DFT results

formula & symmetry & case & functional & remark & result & experiment \\
\hline
ZrTi₂Pt₃Si₃ & P3m1, no. 156 & +2% biaxial strain in the (0001) plane, other dimensions held & M08-SO & - & calculated energy band gap 3.54 eV & - \\
Ca2AgCuS2F2 & P-4m2 & on the lattice of Sr2AgCuS2F2 & HSE06 & - & calculated minimum vertical band gap 2.085 eV; median optical transition energy E_med 6.800 eV & - \\
D019 Fe₃Ge & P6₃/mmc, no. 194 & spins up-down-up-down & LDA & - & density of states within about 0.4 eV of the Fermi energy 1.490 states/eV per atom; max. atomic spin moment m_s 1.649 μB; energy relative to the FM-initialized state 110.2 meV per Fe atom & Fe3Ge (hexagonal kagome, Mn3Sn type, P63/mmc): ordered moment 2 μB (for Fe) \\
BiTe2 & C2/m & - & HSE06 & - & calculated energy band gap 0.33 eV & - \\
Na₂Cu₂CrTe₄ & C2/m, no. 12 & - & PET-OMat-S (machine-learned potential) & - & lowest q = 0 optical phonon frequency ν_opt (minus sign if imaginary) 54.87 cm-1 & - \\
TbPtSb & F4̄3m, no. 216 & - & r²SCAN & - & magnetic moment per atom 2.00 μB per atom & - \\
Hf₂TiTe₆ & C2/m, no. 12 & -2% biaxial strain in the (100) plane & SOGGA & - & density of states within about 0.2 eV of the Fermi energy 0.357 states/eV per atom & - \\
Mg₃CrO₆ & R3, no. 146 & - & GGA-PBEsol & doubtful & relative permittivity ε_r (electronic contribution, averaged over directions) 8.453; directionally averaged long-wavelength refractive index 2.907 & - \\
SnAu₂Br₈ & P1̄, no. 2 & - & r²SCAN+D3(BJ) & - & mean atomic volume 29.9 Å3/atom & - \\
Ba₂CoZnO₂S₂ & P3m1, no. 156 & +1.2% biaxial strain in the (0001) plane & GGA-PBEsol & doubtful: the gap is so narrow that the bands may be inverted & orientationally averaged effective hole mass (harmonic average) 1.225 m0 & - \\
HgCd₃Se₂Te₂ & R3m, no. 160 & - & r²SCAN & - & mean atomic volume 32.1 Å3/atom & - \\
Pt₅Mn & P4/mmm, no. 123 & - & HSE06 & not the ground state & mean atomic volume 15.2 Å3/atom & - \\
scandium(III) telluride (Sc₂Te₃) & Fmm2, no. 42 & - & HSE06+D3(BJ) & - & calculated energy band gap 1.02 eV & - \\
Sr₆In₂O & Fm3̄m, no. 225 & +0.5% uniaxial strain along [111] & HSE12s & - & mean atomic volume 34.4 Å3/atom & - \\
Ba₃ZnTaNbO₉ & P3m1, no. 156 & - & r²SCAN & - & ΔE_f -3.11 eV atom⁻¹ & - \\
Sn2Zn2SeTe3 & P3m1 & - & vdW-DF-C09 & - & orientationally averaged effective hole mass (harmonic average) 0.458 m0 & - \\
HfNb₄Se₇Te₃ & P3m1, no. 156 & - & HSE06 & doubtful: it includes the strain energy of another functional's geometry & ΔE_f -0.91 eV atom⁻¹ & - \\
CaMg₅As₄ & P3̄m1, no. 164 & - & PET-MAD-S 1.6 (machine-learned potential) & - & K_0 54 GPa & - \\
BaSbAsO6 & P312 & - & r²SCAN & - & mean atomic volume 14.7 Å3/atom & - \\
HP1-SiS2 & P21/c & -3.6% uniaxial strain along [001] & vdW-DF-C09 & - & E_strained − E_unstrained 4.471 meV/atom; uniaxial stress (+ tensile, − compressive) -1.726 GPa & - \\
LiBi₂NbO₆ & P2₁/c, no. 14 & - & r²SCAN+D3(BJ) & - & mean atomic volume 12.6 Å3/atom & - \\
InGa₄AsPSb₃ & P1, no. 1 & - & MACE-MPA-0 (machine-learned potential) & - & K_0 51 GPa & - \\
cadmium metastannate (CdSnO₃) & R32, no. 155 & - & LDA & - & electron effective mass m* 0.15 m0 & - \\
CoNi₆Cu₅ & Immm, no. 71 & - & TM & - & magnetic moment per atom 0.37 μB per atom & - \\
α-Ti₃C₂Si & - & - & PET-OMat-S (machine-learned potential) & - & mean atomic volume 12.1 Å3/atom & volume 11.89 Å³/atom (diffraction) \\
Ti₂InN & R3m, no. 160 & -1.5% biaxial strain in the (11-20) plane & HLE17 & - & density of states within about 0.2 eV of the Fermi energy 0.662 states/eV per atom; average electron speed at the Fermi level 2.259 10⁵ m/s & - \\
CaGeSeO₆ & P312, no. 149 & - & SevenNet-l3i5 (machine-learned potential) & - & K_0 109 GPa & - \\
V₂GaC & P6₃/mmc, no. 194 & +2% biaxial strain in the (0001) plane, other dimensions held & r²SCAN+D3(BJ)-ATM+SOC & - & density of states within about 0.2 eV of the Fermi energy 0.569 states/eV per atom; E_strained − E_unstrained 12.10 meV/atom; avg. in-plane stress (+ = tension) 8.045 GPa & - \\
NaBiHf₂O₆ & C2/m, no. 12 & - & HSE06 & - & electron effective mass m* 1.53 m0 & - \\
MgSnAs₂O₈ & C2/m, no. 12 & on the lattice of MgSnP2O8 & DD-PBE0 & - & calculated minimum vertical band gap 5.064 eV & - \\
PtCd₁₅ & P6̄m2, no. 187 & - & HSE06 & - & calculated energy band gap 0.00 eV & - \\
CsKCu₂C₄ & P4/mmm, no. 123 & - & optB88-vdW & - & calculated minimum vertical band gap 2.012 eV & - \\